First-principles data

## ordered Cd0.5Hg0.5Se (P-4m2), at 4 GPa
SevenNet-0 (machine-learned potential) results
mean atomic volume: 28.2 Å3/atom

## Cs2NaFeF6 (Fm-3m)
PET-OMat-S (machine-learned potential) results
mean atomic volume: 17.5 Å3/atom
experiment: volume = 16.68 Å³/atom (diffraction)

## ordered AlP0.5As0.5 (R3m)
PBEsol results
mean atomic volume: 21.7 Å3/atom

## Si5Ge3 (P-43m), -3% biaxial strain in the (110) plane
PET-OMat-S (machine-learned potential) results
mean atomic volume: 20.6 Å3/atom

## β-LiAl (Fd-3m), +3% uniaxial strain along [001]
PET-OMAD-S (machine-learned potential) results
mean atomic volume: 15.9 Å3/atom

## Ba2AlTaO6 (P4/mmm), +2% biaxial strain in the (100) plane
LDA results
mean atomic volume: 12.8 Å3/atom

## Ge2VSbTe5 (P3m1), -2.25% biaxial strain in the (0001) plane
rev-vdW-DF2 results
mean atomic volume: 27.1 Å3/atom

## Cs2TiF6 (P-3m1), +0.75% biaxial strain in the (0001) plane
PET-OMat-S+D3(BJ) (machine-learned potential) results
mean atomic volume: 19.0 Å3/atom
experiment: unstrained Cs2TiF6 (P-3m1): volume = 18.59 Å³/atom (295 K, diffraction)

## NbW2Si6 (C222)
PBEsol results
mean atomic volume: 13.6 Å3/atom

## AuNaTe4 (P2/c)
r²SCAN results
mean atomic volume: 33.5 Å3/atom

## CdZnSSe (Pmm2), +1.6% uniaxial strain along [001]
Stillinger-Weber (force field) results
mean atomic volume: 23.9 Å3/atom

## Li7ZrO6 (R3)
PBEsol results
mean atomic volume: 9.6 Å3/atom

## CdZnSe2 (P3m1)
MACE-MPA-0 (machine-learned potential) results
mean atomic volume: 26.8 Å3/atom

## Mn2Ta2O7 (Fd-3m), spins alternating (001) planes
PBEsol results
mean atomic volume: 12.1 Å3/atom

## ordered ZnS0.5Se0.5 (R-3m)
vdW-DF results
mean atomic volume: 19.0 Å3/atom

## PbSiGe2 (P3m1)
PBEsol results
mean atomic volume: 26.0 Å3/atom

## ordered AlTe0.5Se0.25S0.25 (P3m1)
LDA results
mean atomic volume: 26.1 Å3/atom

## SrCuSb (F-43m)
PBE+D3 results
mean atomic volume: 25.2 Å3/atom

## RhCo5Al6 (P4/mmm)
LDA results
mean atomic volume: 11.3 Å3/atom

## BaPbZr2O6 (Amm2), +4.5% biaxial strain in the (001) plane
PBEsol results
mean atomic volume: 15.4 Å3/atom

## CoNi2Cu (R3m)
PBE results
mean atomic volume: 11.1 Å3/atom

## YGa6 (Pm-3m)
r²SCAN results
mean atomic volume: 28.5 Å3/atom
experiment: YGa6 (P4/nbm): volume = 19.07 Å³/atom (diffraction)

## VCo2NiSi8 (P4/mmm), at 4 GPa
PET-MAD-S 1.6 (machine-learned potential) results
mean atomic volume: 13.1 Å3/atom

## LaYAl2O6 (R32), +1% uniaxial strain along [0001]
PET-MAD-S 1.6 (machine-learned potential) results
mean atomic volume: 10.6 Å3/atom

## YNiGe3 (Cmmm)
LAK results
mean atomic volume: 18.6 Å3/atom

## W2MoGeSi5 (Cm), +1% biaxial strain in the (001) plane
r²SCAN results
mean atomic volume: 13.9 Å3/atom

## Ge2SbGaTe5 (P3m1), at 3 GPa
rev-vdW-DF2 results
mean atomic volume: 26.6 Å3/atom

## CaMg4Zr (P-6m2)
MACE-MPA-0 (machine-learned potential) results
mean atomic volume: 25.3 Å3/atom

## AgH4YO4 (P2/m)
SevenNet-l3i5+D3(BJ) (machine-learned potential) results
mean atomic volume: 10.6 Å3/atom

## AgCuAl (P3m1), at 3 GPa
PBEsol results
mean atomic volume: 14.2 Å3/atom

## NiZnSn2 (P-3m1)
PET-OMat-S (machine-learned potential) results
mean atomic volume: 19.7 Å3/atom

## delta-MoN (P63mc)
PET-MAD-S 1.6 (machine-learned potential) results
mean atomic volume: 10.1 Å3/atom
experiment: volume = 10.01 Å³/atom (diffraction)